Computed values

With DFT-HSE06, we obtain for CaPr2S4 (I-42d) (remark: 4f levels left out) a calculated minimum direct band gap of 2.94 eV.

Calculations on Ba3Ir(CN)3 (P-6) with DFT-r2SCAN yield a formation energy per atom of -0.6 eV atom⁻¹.

With r²SCAN+rVV10, we obtain for BaHfCl6 (R-3) a volumetric mass density of 3.74 g cm⁻³ and a cohesion energy of 4.57 eV atom⁻¹.

With DFT-r2SCAN, we obtain for Li4MgNiSn2 (R3m) a modulus of rigidity of 34 GPa and a modulus of elasticity of 84 GPa.

Experimentally, PbCO3 (cerussite, Pnma) has a formation enthalpy of -699.2 kJ/mol (298.15 K). With DFT-r2SCAN, we obtain for lead carbonate (P213) a formation energy per atom of -1.4 eV atom⁻¹.

Experiment gives YRu3B2 (P6/mmm) a volume of 13.13 Å³/atom (diffraction). Calculations on YRu3B2 (P6/mmm) with DFT-PBE yield a mean atomic volume of 13 Å³/atom.

Calculations on VW8Os (I4/mmm) with DFT-r2SCAN yield a mean atomic volume of 15 Å³/atom.

Calculations on YAl2As (P4/mmm) with DFT-r2SCAN yield a mean atomic volume of 20 Å³/atom.

With DFT-r2SCAN, we obtain for CeRu4B4 (P42/n) a calculated E_gap of 0.0 eV.

Calculations on Mn2Cr3S6 (C2/m) with DFT-r2SCAN yield a highest magnetic moment on any atom of 4.25 μB, a saturation magnetization of 1.19 T, an absolute value of the spin polarization at EF of 65 % and a FM stabilisation energy against the most favourable competing order of 7 meV per magnetic atom.

Calculations on Ba4AsCl5 (Immm) with r²SCAN+rVV10 yield a volumetric mass density of 3.71 g cm⁻³, a formation energy ΔEcp relative to the most competing phases of 50 meV atom⁻¹ and a cohesion energy of 4.43 eV atom⁻¹.

Calculations on CsFeF3 (Cmmm) with r²SCAN+U yield a formation energy per atom of -2.7 eV atom⁻¹.